Calculated properties

| Crystal | Space group | Case | measured | Method | Remark | Result |
|---|---|---|---|---|---|---|
| trigonal Al$_3$N$_2$As | #156 | - | - | PBEsol | doubtful: it includes the strain energy of another functional's geometry | formation enthalpy -0.78 eV atom⁻¹ |
| trigonal ordered Si$_{0.5}$Ge$_{0.5}$ | #164 | - | - | Tersoff (force field) | - | volume 21.3 Å3/atom |
| rutile niobium dioxide | - | - | NbO2 (I41/a): volume = 11.72 Å³/atom (diffraction) | PBEsol | - | volume 11.7 Å3/atom |
| rhombohedral B$_6$O (boron suboxide) | #166 | [1-100] axis strained uniaxially by -0.8% | - | PBEsol | - | E$_{strain}$ 0.857 meV per atom; uniaxial stress (tension positive) -4.474 GPa |
| cubic SrAl$_2$ intermetallic | #227 | in the BaAl$_2$ lattice | - | PBEsol | - | bulk modulus 38 GPa |
| Pb2CGe | Cm | - | - | PBE | doubtful: it includes the strain energy of another functional's geometry | formation enthalpy 0.91 eV atom⁻¹ |
| monoclinic SnGeSi$_4$O$_{12}$ | #5 | +1% equibiaxial strain in (001) | - | PET-OMat-S (machine-learned potential) | - | E$_{strain}$ 0.815 meV per atom; average in-plane normal stress (+ tensile, − compressive) 0.924 GPa |
| orthorhombic Ru$_2$AsO | #25 | - | - | LDA | - | D$_{calc}$ 9.733 g/cm^3; mean nearest-neighbor separation 2.283 Å; a 2.815 Å; length of lattice vector b 3.105 Å; unit-cell edge length c 5.720 Å; mean O-site bond distance (CN = 6) 2.259 Å |
| ZrO2 | Ccce | on the lattice of TiO2 | unstrained ZrO2 (phase not stated): static permittivity = 24 | PBEsol | - | static dielectric constant κ 30.3 |
| CdSnPSb | R3m | - | - | PBEsol | - | lowest Γ-point phonon frequency excluding acoustic modes (imaginary reported as negative) 40.32 cm⁻¹ |
| trigonal Mg$_6$S$_3$Se$_2$Te | #156 | - | - | PBE | - | volume 26.0 Å3/atom |
| cubic hafnium scandium nitride (HfSc$_3$N$_4$) | #221 | - | - | PBE | - | volume 11.5 Å3/atom |
| ordered GaTe$_{0.5}$Se$_{0.5}$ | - | 2D sheet, strained +3% along both in-plane axes | - | HSE06 | doubtful | E$_{vac}$ − E$_{VBM}$ 6.16 eV |
| C14 Laves phase NbFe2 | P63/mmc | +1% biaxial strain in the (0001) plane | - | PBE | - | density of states within about 0.4 eV of the Fermi energy 1.385 states/eV per atom; degree of spin polarisation around E$_F$ -5.84 %; maximum local spin moment 1.419 μ_B; E$_{strain}$ 2.330 meV per atom; average in-plane normal stress (+ tensile, − compressive) 3.375 GPa |
| trigonal hafnium zirconium molybdenum nitride (Hf$_2$ZrMoN$_4$) | #156 | under 10 GPa pressure | - | PBEsol | - | a 2.998 Å; unit-cell edge length c 11.30 Å; D$_{calc}$ 11.34 g/cm^3; mean nearest-neighbor separation 2.214 Å; minimum distance from Zr to its nearest neighbors 2.282 Å; longest Zr bond length in the first coordination shell 2.294 Å |
| hafnium bismuth chloride (HfBiCl) | - | 2D sheet, strained +1% along both in-plane axes | - | PET-OMat-S (machine-learned potential) | without LO-TO splitting | highest-frequency Γ mode without LO–TO splitting 267 cm⁻¹ |